r2SCAN run on BiCdO2Cl (space group P2_1/m) finished: cell length a = 6.119 Å, unit-cell edge length b = 4.158 Å, c-axis lattice parameter = 7.608 Å, interaxial angle β = 100.80 degrees [measured: a = 7.588, b = 4.14, c = 6.059 Å (293 K, powder X-ray diffraction, on the paper's own axes)]
B3LYP run on NbS2Cl2 (space group C2/m), cell and ions relaxed in r2SCAN+rVV10 (remark: it relaxed far from the starting structure) finished: calculated smallest direct gap = 2.82 eV
AM05 run on Tl4CdI6 (space group P4/mnc) finished: E_f = -0.6 eV per atom
B3LYP run on lithium gadolinium fluoride (space group I4_1/a) finished: shear modulus (isotropic average) = 33.4 GPa, isotropic Young's modulus = 87.8 GPa, aggregate Poisson's ratio = 0.314, C11 = 114 GPa, C12 = 51.8 GPa, C13 = 59.3 GPa
PBE+D3 run on Ba6SbB3S12 (space group P21/c) finished: E_f = -1.5 eV per atom
LDA run on CsGeB3O7 (space group Pna2_1) finished: calculated energy band gap = 4.9 eV [measured: band gap 5.76 eV]
RPBE run on chalcopyrite copper aluminum ditelluride finished: cell length a = 6.166 Å, c-axis lattice parameter = 12.228 Å [measured: a = 5.976, c = 11.8 Å (chalcopyrite, 298 K)]
PBE+D3 run on BaV2O6·H2O (space group P212121) finished: B_0 = 35 GPa
r2SCAN run on lanthanum tritelluride (space group Cmcm) finished: cohesion energy = 3.92 eV per atom
revPBE+D3 run on silver tungstate (space group Pnn2) (remark: the highest of several in any direction) finished: ω_LO(q → 0) = 860 cm^-1
r2SCAN+rVV10 run on zinc-blende ZnS (space group F-43m) finished: shear modulus (isotropic average) = 35.3 GPa, isotropic Young's modulus = 92.6 GPa, aggregate Poisson's ratio = 0.310, C11 = 110 GPa, C12 = 67.3 GPa, C13 = 67.3 GPa [measured: shear modulus 33 GPa (cubic, polycrystal, 293 K), Young's modulus 74 GPa (polycrystal, standard CVD), Poisson's ratio 0.318 (isotropic average of measured elastic constants), C11 104.6 GPa (zincblende, 300 K), C12 62.7 GPa (zinc blende)]
BEEF-vdW run on cotunnite-type barium hydride finished: atomic volume = 19 Å³ per atom [measured: volume 18.54 Å³/atom (diffraction)]